r2SCAN gives MoNiIrSi2 (space group Pm, No. 6) a volume of 13.3 Å³/atom.
r2SCAN gives Zn7Be7Se10S4 (space group Cc, No. 9) a volume of 18.9 Å³/atom.
r2SCAN predicts that BaZn4O5 (space group Pca21, No. 29) has a volume of 13.5 Å³/atom.
r2SCAN gives Co2In2Si3 (space group P-3m1, No. 164) a volume of 16.1 Å³/atom.
r2SCAN+rVV10 predicts that AlZrMoS5 (space group Cm, No. 8) has a volume of 19.9 Å³/atom.
r2SCAN+U predicts that Cu3NiO6 (space group R-3, No. 148) has a volume of 9.3 Å³/atom.
r2SCAN gives La4O5 (space group R-3m, No. 166) a volume of 16.9 Å³/atom.
r2SCAN predicts that SrTaSO7 (space group Cm) has a volume of 12.8 Å³/atom.
r2SCAN+rVV10 gives Hf2Cr (space group P4/nmm) a volume of 20.4 Å³/atom.
HSEsol predicts that Ba4Mg5In2P8 (space group Fddd, No. 70) has a volume of 24.3 Å³/atom.
r2SCAN predicts that alpha-manganese arsenide (space group P63/mmc, No. 194) has a volume of 17.4 Å³/atom. In experiments on MnAs (Pnma), the volume is 16.73 Å³/atom (diffraction).
r2SCAN gives SrRuO5 (space group P21/c, No. 14) a volume of 15.1 Å³/atom.
r2SCAN predicts that CuGa3Cr8Se16 (space group P-4m2, No. 115) has a volume of 21.1 Å³/atom.
r2SCAN+U predicts that HfTi3O5 (space group P21, No. 4) has a volume of 11.4 Å³/atom.
r2SCAN+rVV10 predicts that RhZrTe4 (space group P2/m, No. 10) has a volume of 26.9 Å³/atom.
B3LYP predicts that Ca3TbAlTi3O12 (space group Pc, No. 7) has a volume of 11.1 Å³/atom.